CaCu2In (space group P4/mmm) / PET-OMAD-S (machine-learned potential) / volume: 18.5 Å³ per atom
BaAs2P (space group C2/m) / DFT-r2SCAN / energy of formation: -0.79 eV per atom
YRu2RhB2 (space group Cmmm) / DFT-PBEsol / longitudinal speed of sound in a polycrystal: 6.642 km/s / transverse speed of sound in a polycrystal: 3.638 km/s / elastic Debye temperature: 515.7 K
Ga5As4Sb (space group Imm2) / PET-OMAD-S (machine-learned potential) / volume: 23.8 Å³ per atom
RuIrNi2Si8 (space group P4/mmm) / DFT-PBEsol / energy of formation: -0.48 eV per atom
ordered MgS0.2Se0.8 (space group Immm) / rVV10 / hole mass (harmonic mean over directions): 0.583 m_e
CsScS2 (space group P6_3/mmc), under 6 GPa pressure / DFT-r2SCAN (remark: without LO-TO splitting) / top optical phonon: 398 cm⁻¹
TaTiMoS6 (space group P3m1) / rVV10 (remark: without LO-TO splitting) / top optical phonon: 418 cm⁻¹
NaBa4B3N6 (space group Im-3m) / DFT-PBEsol / volume: 17.2 Å³ per atom [experiment: volume = 17.72 Å³/atom (diffraction)]
ZnN6 (space group P2_1/c), (100) in-plane biaxial strain of +1.5% / HSE12s / calculated smallest direct gap: 5.493 eV
Ta8AlGaGe2 (space group P422), (001) in-plane biaxial strain of +1.2% / DFT-HSE06 / calculated band gap: 0.00 eV
Y2AgC (space group R-3m) / DFT-r2SCAN / lattice constant a: 3.683 Å / lattice constant c: 21.52 Å / density: 5.865 g/cm³ / mean distance to the nearest neighbour: 2.654 Å
wurtzite magnesium telluride, -2% uniaxial strain parallel to [11-20] / PET-MAD-S 1.6 (machine-learned potential) / volume: 33.6 Å³ per atom [experiment: unstrained MgTe (P63mc): volume = 32.42 Å³/atom (diffraction)]
Pb5Si2C (space group P3m1) / LAK / energy of formation: 0.60 eV per atom
4H-silicon carbide (space group P6_3mc), (0001) in-plane biaxial strain of -3.6% / PBEsol+D3(BJ) / calculated smallest direct gap: 3.023 eV [experiment: unstrained SiC (cubic, F-43m): smallest direct gap = 6.0 eV (300 K)]
BaIr2Co (space group R3m) / r2SCAN+rVV10 / density of states within about 0.2 eV of the Fermi level: 0.523 states/eV per atom / mean Fermi velocity: 3.994 10⁵ m/s / spin polarisation near the Fermi level: -19.45 % / largest spin moment on one atom: 1.867 μB
rhombohedral molybdenum disulphide, +2% [1-100] uniaxial strain, lateral dimensions fixed / TASK / calculated smallest direct gap: 1.883 eV
ordered In0.5Al0.5Se (space group C2/m), constrained to the InAlS2 lattice / DFT (LDA) / density of states within about 0.2 eV of the Fermi level: 0.070 states/eV per atom
Ba2SrRuO6 (space group I4/m), -1.5% biaxial strain parallel to (001), zero out-of-plane strain / DFT-HSE06 (remark: not the ground state) / net moment: 0.20 μB per atom
Co3Ni (space group Pm-3m), at 3 GPa / DFT-HSE06 (remark: without LO-TO splitting) / top optical phonon: 300 cm⁻¹
MgBe2As2 (space group P-3m1) / DFT-PBEsol / shear modulus (Hill average): 47.47 GPa / Young's modulus (Hill average): 119.0 GPa / elastic constant C11: 171.9 GPa / elastic constant C12: 43.61 GPa / elastic constant C13: 34.40 GPa
NiCuAg2 (space group C2/m) / DFT (LDA) (remark: doubtful: it includes the strain energy of another functional's geometry) / energy of mixing from NiCu3 and NiAg3 in the R-3m structure: 93.55 meV/atom
β-lead(II) oxide / DFT-HSE06 / calculated band gap: 2.85 eV [experiment: band gap = 2.7 eV (orthorhombic, indirect)]
Al3B2As5 (space group R3m), constrained to the Al3B2P5 lattice / PBE0+SOC / calculated smallest direct gap: 2.307 eV
Ba2LuPO6 (space group Fm-3m), constrained to the Ba2LuSbO6 lattice / r2SCAN0 / calculated band gap: 5.62 eV
TiRu2 (space group P-6m2) / DFT-HSE06 / volume: 14.1 Å³ per atom
BaMgZrSe4 (space group P4/nbm), (001) in-plane biaxial strain of +1.6% / DFT-PBEsol (remark: without LO-TO splitting) / top optical phonon: 333 cm⁻¹
ordered Sn0.125Ge0.125Si0.75 (space group Pmm2), under 4 GPa pressure / DFT-HSE06 / lattice constant a: 3.901 Å / lattice constant b: 3.901 Å / lattice constant c: 11.09 Å / density: 3.541 g/cm³ / mean distance to the nearest neighbour: 2.367 Å / shortest distance from Ge to its first shell of neighbours: 2.380 Å
SnSiGe2 (space group P3m1), at 4.5 GPa / DFT-r2SCAN / change in volume: -5.786 %
Si5C3 (space group R3m), -1% uniaxial strain parallel to [0001] / DFT-r2SCAN / mean transverse strain: 0.273 %
double perovskite LiBa2ReO6 / RPA@r2SCAN / energy of formation: -2.55 eV per atom
Na2Li2ZrO4 (space group C2/m) / r2SCAN+D3(BJ)-ATM (remark: doubtful: it includes the strain energy of another functional's geometry) / energy of formation: -2.54 eV per atom